First-principles data

According to GGA-PBE, the (10-10) surface plane of InSc₂N₃ in P-3m1 (11.3 Å film) has a CBM depth below vacuum of 3.42 eV. According to r²SCAN, a neutral niobium antisite on the yttrium site (Nb_{Y}) (site 2 of 2) in NbTaY₂O₈ in C2 (24-atom cell) has a net spin magnetization integrated over the cell of 1.999 μB and a maximum local spin moment of 1.442 μB. At the vdW-DF level, LiNaI₆O₁₆ in P-4 (remark: doubtful) shows a mh* (harmonic average over directions) of 5.927 mₑ. According to PBE0@PBE, InS in P-6m2 has a computed smallest valence-to-conduction band gap at the same k-point of 2.173 eV. Experimentally, InS (β, orthorhombic) has a smallest direct gap of 2.58 eV. At the MACE-MPA-0 (machine-learned potential) level, the (010) surface plane of ZrS₂ in P2₁/c (9.5 Å film) shows a specific surface energy of 0.82 J m-2. According to GGA-PBEsol, the (001) surface plane of rock-salt HfC in Fm-3m (11.6 Å film) has an average nearest-neighbor distance ⟨dNN⟩ of 2.262 Å, a separation of the film's two opposite outermost atomic planes of 9.249 Å and a closest atom–atom distance of 2.211 Å. According to GGA-PBEsol, NbYO₄ in P2₁ has a V/N of 11.8 Å^3/atom. Experiment gives NbYO4 (C2/c) a volume of 12.22 Å³/atom (diffraction). At the PBE+D3(BJ) level, a two-dimensional (2D) nanosheet of Sn₂HfS₆ in C2/m (1 layer) shows a CBM depth below vacuum of 5.56 eV.